PBE+D3(BJ) run on rhombohedral InSe [R3m, no. 160], at 1.5 GPa finished: atomic volume = 27.7 Å^3/atom
DFT-PBEsol run on rhombohedral NaY2FeO6 [R-3, no. 148] finished: atomic volume = 11.6 Å^3/atom
SevenNet-l3i5+D3(BJ) (machine-learned potential) run on cubic AlSb [F-43m, no. 216], -1.5% biaxial strain in the (001) plane finished: atomic volume = 28.9 Å^3/atom [observed: unstrained AlSb (F-43m): volume = 28.86 Å³/atom (diffraction)]
DFT-PBEsol run on alpha-Li3N, -1% biaxial strain in the (0001) plane finished: atomic volume = 10.6 Å^3/atom [observed: unstrained Li3N (P6/mmm): volume = 11.36 Å³/atom (diffraction)]
DFT-PBEsol run on orthorhombic HfTi3Se5O3 [Pmm2, no. 25], at 9 GPa finished: atomic volume = 17.1 Å^3/atom
GFN1-xTB (tight binding) run on monoclinic ZrTi3O8 [P2, no. 3], -1.6% uniaxial strain along [001] finished: atomic volume = 9.7 Å^3/atom
DFT-PBE run on tetragonal ZnPb2 [I4/mcm, no. 140] finished: atomic volume = 26.5 Å^3/atom
PET-OMat-S (machine-learned potential) run on Co2PtRh [Cmmm] finished: atomic volume = 13.0 Å^3/atom